Simulation summary

When ordered Cd0.25Zn0.75S in Cm is calculated with WC, the formation energy is -0.76 eV/atom.
Measurements on HfNi2Al (Fm-3m) find a formation enthalpy of -232.8 kJ/mol (high-temperature direct synthesis calorimetry). We ran DFT (PBEsol) on Heusler HfNi2Al in Fm-3m and found that its formation energy is -0.66 eV/atom.
In experiments on KTcO4 (I41/a), the formation enthalpy is -1022 kJ/mol (assessed cycle from measured solution and combustion enthalpies). When scheelite-type KTcO4 in I41/a is calculated with r2SCAN meta-GGA, the formation energy is -1.92 eV/atom.
When CuMgO2 in R3m is calculated with r2SCAN meta-GGA, the formation energy is -1.68 eV/atom.
We ran PET-OMAD-S (machine-learned potential) on defect chalcopyrite zinc aluminum selenide and found that its formation energy is -0.79 eV/atom.
When Li2ZnGe in F-43m is calculated with PBEsol+D3(BJ) (remark: doubtful: it includes the strain energy of another functional's geometry), the formation energy is -0.39 eV/atom.
We ran DFT (PBEsol) on Pb3MgS4 in Pm-3m and found that its formation energy is -0.68 eV/atom.
When TaNbSi4 in P4/mmm is calculated with rev-vdW-DF2, the formation energy is -0.41 eV/atom.
We ran r2SCAN meta-GGA on TiWC in I-4m2 and found that its formation energy is -0.43 eV/atom.
When Pd2Si (P-62m) is measured, the formation enthalpy is -240.2 kJ/mol. We ran DFT (PBEsol) on palladium silicide in Fm-3m and found that its formation energy is -0.66 eV/atom.
We ran r2SCAN meta-GGA on IrHg2 in P4/mmm and found that its formation energy is 0.21 eV/atom.
When Ti2CS in P63/mmc is calculated with DFT (PBEsol), the formation energy is -1.40 eV/atom.
In experiments on HfB2 (P6/mmm), the formation enthalpy is -326.4 kJ/mol. We ran DFT (PBEsol) on AlB2-type hafnium diboride in P6/mmm and found that its formation energy is -1.08 eV/atom.
When ordered Hf0.75Ti0.25N in P4/mmm is calculated with DFT-LDA, the formation energy is -2.12 eV/atom.
When Sb2AlNAs2 in I-4m2 is calculated with r2SCAN meta-GGA, the formation energy is 0.27 eV/atom.
When Al2PN in R3m is calculated with PET-OMAD-S (machine-learned potential), the formation energy is -0.70 eV/atom.